1. Cd3ZnSe4 (Pmc21): PET-OMAD-S+D3(BJ) (machine-learned potential) volume 25.7 Å3/atom
2. FeAuB8 (C2/m): GGA-PBE (remark: doubtful) volume 8.4 Å3/atom
3. chalcopyrite BeGeP2, ε_[001] = +3%, uniaxial: PET-OMat-S (machine-learned potential) volume 18.0 Å3/atom
4. Tl5Bi3 (I4/mcm): CHGNet 0.3.0 (machine-learned potential) volume 33.8 Å3/atom
5. Sc2GaAlN4 (Cm), under biaxial strain of -3% in the (001) plane: CHGNet 0.3.0 (machine-learned potential) volume 10.1 Å3/atom
6. 6H-silicon carbide, relaxed from P63mc: rev-vdW-DF2 volume 10.4 Å3/atom; vs experiment: volume 10.36 Å³/atom (6-layer polytype, diffraction)
7. Ag2InTaO5 (P4mm), at 10 GPa: GGA-PBE volume 13.6 Å3/atom
8. wurtzite InP (P63mc): PBE+D3(BJ) volume 25.6 Å3/atom; vs experiment: InP (F-43m): volume 25.03 Å³/atom (diffraction)
9. TiAl (titanium aluminide) (P4/nmm), ε_[110] = +3%, uniaxial: RPBE volume 17.0 Å3/atom
10. GaAl2N3 (Cm), ordering with Cm symmetry, 44% of pairs unlike: MACE-MPA-0 (machine-learned potential) volume 11.0 Å3/atom
11. alpha-germanium monotelluride (R3m): GGA-PBE volume 28.2 Å3/atom; vs experiment: GeTe (Fm-3m): volume 27.16 Å³/atom (diffraction)
12. BaSrTi2O6 (BST50) (P4/mmm): MACE-MPA-0 (machine-learned potential) volume 12.7 Å3/atom
13. B1 lanthanum monosulfide: PET-OMAD-S (machine-learned potential) volume 24.7 Å3/atom; vs experiment: volume 24.24 Å³/atom (diffraction)
14. Sc6AlN7 (R-3m): GGA-PBEsol volume 10.7 Å3/atom
15. Ta5CrN6 (P-31m): SevenNet-l3i5 (machine-learned potential) volume 10.7 Å3/atom
16. CdHgSSe (P3m1): GGA-PBE volume 28.4 Å3/atom